Q: What does r²SCAN+rVV10+SOC give for the (10-10) surface of Ru4Pt [P63/mmc] (7.0 Å film)?
A: The density of states within about 0.2 eV of the Fermi level is 1.186 states/eV per atom.

Task: estimate the DFT-PBEsol result for KRbAsOF5 [Imm2].
Answer: shear modulus (Hill average) 8.32 GPa, Young's modulus (Hill average) 21.83 GPa, highest zone-centre vibration of the computed cell 850.5 cm⁻¹, energy of mixing from Rb2AsOF5 and K2AsOF5 in the I4mm structure 2.824 meV/atom, Poisson's ratio (Hill average) 0.312 and longitudinal speed of sound in a polycrystal 2.968 km/s

Task: estimate the PBEsol+DMFT result for Pb_Nb (5-fold site) in γ-Nb4N3 [I4/mmm] (x_Pb = 12.5%).
Answer: largest lasting moment of a d shell in the paramagnet 0.128 μB and largest instantaneous moment of a d shell 1.643 μB

Q: What does DFT (r2SCAN) give for the (001) surface of AgInSn3 [C2/m] (17.4 Å film)?
A: The mean distance to the nearest neighbour is 2.833 Å, the distance between the film's outermost nuclei is 15.02 Å and the shortest distance between two atoms is 2.761 Å.

Task: estimate the DFT (LDA) result for ZrCoSi [P4/nmm].
Answer: density of states within about 0.2 eV of the Fermi level 0.887 states/eV per atom

Task: estimate the HISS result for FeIr2Ni8 [C2/m].
Answer: magnetic moment 1.13 μB per atom

Q: What does N12-SX give for a 2D sheet of ZrSe2 [R-3m] (layer count 1)?
A: The calculated smallest direct gap is 2.010 eV.
In the lab, bulk ZrSe2 (P-3m1) shows a smallest direct gap of 1.61 eV.

Q: What does DFT-PBEsol give for TiIr4Zn2Ga [P4/mmm]?
A: The density of states within about 0.4 eV of the Fermi level is 0.207 states/eV per atom.